{"compound": "Ba2Zn4AlSn3", "space_group": "C222, orthorhombic", "system": "copper replacing zinc (site 2 of 3), substitution level 1/12", "method": "DFT-r2SCAN", "lattice constant a [Å]": 6.565, "lattice constant b [Å]": 6.568, "c-axis lattice parameter [Å]": 11.36, "average bond length at the dopant site (4 nearest neighbors) [Å]": 2.694, "relative change in volume per atom [%]": -0.673}
{"compound": "BaSiO3 (barium metasilicate)", "space_group": "P2_12_12_1, orthorhombic", "method": "DFT-HSE06", "lattice constant a [Å]": 4.581, "lattice constant b [Å]": 5.627, "c-axis lattice parameter [Å]": 12.56, "expt.": "a = 4.585, b = 5.619, c = 12.45 Å (powder XRD, on the paper's own axes)"}
{"compound": "Ti5Zn4Ga", "space_group": "P4/mmm", "method": "DFT-r2SCAN", "lattice constant a [Å]": 2.818, "c-axis lattice parameter [Å]": 19.16, "crystal density [g/cm³]": 6.224, "mean nearest-neighbour distance [Å]": 2.760, "Ga–neighbour distance averaged over the 12 closest atoms [Å]": 2.784}
{"compound": "Tl5Cl3Br2", "space_group": "C2/m", "method": "DFT-r2SCAN", "lattice constant a [Å]": 16.52, "lattice constant b [Å]": 4.473, "c-axis lattice parameter [Å]": 11.71, "conventional unit-cell parameter β [°]": 126.5}
{"compound": "La2Cr2C3", "space_group": "C2/m", "system": "Cu substituting for Cr, 1 in 8", "method": "DFT-r2SCAN", "lattice constant a [Å]": 10.40, "lattice constant b [Å]": 3.612, "c-axis lattice parameter [Å]": 5.862, "average bond length at the dopant site (4 nearest neighbors) [Å]": 2.092, "relative change in volume per atom [%]": 0.373}
{"compound": "HfPb11O16", "space_group": "C222, orthorhombic", "method": "DFT-HSE06", "lattice constant a [Å]": 12.63, "lattice constant b [Å]": 12.65, "c-axis lattice parameter [Å]": 6.560}
{"compound": "Zn3S2Se", "space_group": "P-4m2, tetragonal", "system": "phosphorus replacing sulfur (site 2 of 2), substitution level 1/16", "method": "DFT-r2SCAN", "lattice constant a [Å]": 3.865, "c-axis lattice parameter [Å]": 16.54, "average bond length at the dopant site (4 nearest neighbors) [Å]": 2.312, "relative change in volume per atom [%]": 0.074}
{"compound": "PtSeTe", "space_group": "P21/m", "method": "DFT-PBEsol", "lattice constant a [Å]": 5.013, "lattice constant b [Å]": 3.915, "c-axis lattice parameter [Å]": 6.755, "crystal density [g/cm³]": 10.06, "mean nearest-neighbour distance [Å]": 2.578, "conventional unit-cell parameter β [°]": 90.69}
{"compound": "Ta5Mo", "space_group": "C2/m, monoclinic", "method": "DFT-r2SCAN", "lattice constant a [Å]": 4.638, "lattice constant b [Å]": 13.95, "c-axis lattice parameter [Å]": 3.267}
{"compound": "Ca3PdIn3Ge2", "space_group": "P-62m, hexagonal", "method": "DFT-r2SCAN", "lattice constant a [Å]": 7.350, "c-axis lattice parameter [Å]": 4.421, "crystal density [g/cm³]": 5.752, "mean nearest-neighbour distance [Å]": 2.914, "shortest nearest-neighbor distance [Å]": 2.833}
{"compound": "Hg3ZnS2Se2", "space_group": "Cmm2, orthorhombic", "system": "gold replacing zinc, substitution level 1/4", "method": "DFT-r2SCAN", "lattice constant a [Å]": 8.351, "lattice constant b [Å]": 8.427, "c-axis lattice parameter [Å]": 5.916, "average bond length at the dopant site (4 nearest neighbors) [Å]": 2.595, "relative change in volume per atom [%]": 0.450}
{"compound": "TaMo3Se6Te2", "space_group": "P-6m2, hexagonal", "system": "indium replacing molybdenum (site 2 of 2), 11.1% In-doped", "method": "r²SCAN+rVV10", "lattice constant a [Å]": 3.432, "c-axis lattice parameter [Å]": 26.62, "average bond length at the dopant site (6 nearest neighbors) [Å]": 2.757, "relative change in volume per atom [%]": 2.798}
{"compound": "Zr3CAs", "space_group": "Cmcm, orthorhombic", "system": "phosphorus replacing arsenic, substitution level 1/6", "method": "DFT-r2SCAN", "lattice constant a [Å]": 3.513, "lattice constant b [Å]": 11.17, "c-axis lattice parameter [Å]": 8.761, "average bond length at the dopant site (8 nearest neighbors) [Å]": 2.798, "relative change in volume per atom [%]": -0.593}
{"compound": "Sn5SiGe6", "space_group": "P1, triclinic", "system": "lead replacing tin (next to 3 Ge and 1 Sn), substitution level 1/10", "method": "DFT-r2SCAN", "lattice constant a [Å]": 4.275, "lattice constant b [Å]": 7.432, "c-axis lattice parameter [Å]": 11.36, "average bond length at the dopant site (4 nearest neighbors) [Å]": 2.718, "relative change in volume per atom [%]": 0.809}
{"compound": "Tl2ZnSnSe4", "space_group": "I-42m, tetragonal", "system": "cadmium replacing zinc, substitution level 1/4", "method": "DFT-r2SCAN", "lattice constant a [Å]": 8.168, "c-axis lattice parameter [Å]": 6.722, "average bond length at the dopant site (4 nearest neighbors) [Å]": 2.689, "relative change in volume per atom [%]": 1.107}
{"compound": "TaNb2Mo3", "space_group": "Cmm2", "method": "DFT-r2SCAN", "lattice constant a [Å]": 3.212, "lattice constant b [Å]": 4.613, "c-axis lattice parameter [Å]": 13.53, "crystal density [g/cm³]": 10.85, "mean nearest-neighbour distance [Å]": 2.730, "shortest nearest-neighbor distance [Å]": 2.676}
{"compound": "A15 V3Ge", "space_group": "Pm-3n, cubic", "system": "lithium replacing germanium, substitution level 1/8", "method": "DFT-r2SCAN", "lattice constant a [Å]": 4.737, "average bond length at the dopant site (12 nearest neighbors) [Å]": 2.681, "relative change in volume per atom [%]": 0.041}
{"compound": "KInBr3", "space_group": "P-3, trigonal", "system": "strontium replacing potassium (9-fold site), substitution level 1/8", "method": "DFT-HSE06", "lattice constant a [Å]": 8.642, "c-axis lattice parameter [Å]": 11.07, "average bond length at the dopant site (9 nearest neighbors) [Å]": 3.337, "relative change in volume per atom [%]": -0.403}
{"compound": "BaIrPdIn2", "space_group": "Cmme, orthorhombic", "system": "lead replacing indium (5-fold site), substitution level 1/12", "method": "DFT-r2SCAN", "lattice constant a [Å]": 6.736, "lattice constant b [Å]": 6.729, "c-axis lattice parameter [Å]": 10.69, "average bond length at the dopant site (5 nearest neighbors) [Å]": 2.778, "relative change in volume per atom [%]": 0.514}
{"compound": "Cs2KRhCl6", "space_group": "Fm-3m, cubic", "system": "thallium replacing potassium, substitution level 1/4", "method": "DFT-r2SCAN", "lattice constant a [Å]": 10.66, "average bond length at the dopant site (6 nearest neighbors) [Å]": 2.975, "relative change in volume per atom [%]": 0.392}
{"compound": "In7As2Sb5", "space_group": "C2/m", "method": "DFT-r2SCAN", "lattice constant a [Å]": 7.153, "lattice constant b [Å]": 4.170, "c-axis lattice parameter [Å]": 25.14}
{"compound": "LaCrSe3", "space_group": "Pnma, orthorhombic", "method": "DFT-PBEsol", "lattice constant a [Å]": 8.077, "lattice constant b [Å]": 3.945, "c-axis lattice parameter [Å]": 13.59, "crystal density [g/cm³]": 6.561, "mean nearest-neighbour distance [Å]": 2.611, "shortest nearest-neighbor distance [Å]": 2.473}
{"compound": "PtCo4Ni3", "space_group": "Pmm2, orthorhombic", "method": "DFT-r2SCAN", "lattice constant a [Å]": 2.526, "lattice constant b [Å]": 3.568, "c-axis lattice parameter [Å]": 10.08, "crystal density [g/cm³]": 11.09, "mean nearest-neighbour distance [Å]": 2.429, "Co–neighbour distance averaged over the 12 closest atoms [Å]": 2.528}
{"compound": "AlB2-type zirconium diboride", "method": "DFT-r2SCAN", "lattice constant a [Å]": 3.166, "c-axis lattice parameter [Å]": 3.553, "expt.": "a = 3.169, c = 3.53 Å"}